beta-ZrSi (Cmcm): theory against experiment

Volume
- measured: 17.49 Å³/atom (diffraction)
- calculated, WC: 17.37 Å³/atom
- calculated, AM05: 17.23 Å³/atom
- calculated, r2SCAN+rVV10: 17.51 Å³/atom
- calculated, BEEF-vdW: 17.65 Å³/atom
- calculated, hybrid DFT (HSE06): 17.44 Å³/atom
- calculated, MS2: 17.49 Å³/atom
- calculated, DFT-PBEsol: 17.24 Å³/atom
- calculated, DFT (r2SCAN): 17.62 Å³/atom
- calculated, HSE12s: 17.42 Å³/atom
- calculated, PET-OMAD-S (machine-learned potential): 17.28 Å³/atom
- calculated, DFT-PBE: 17.71 Å³/atom
- calculated, DFT (LDA): 16.91 Å³/atom
- calculated, OFR2: 17.39 Å³/atom
- calculated, r2SCAN-L: 17.59 Å³/atom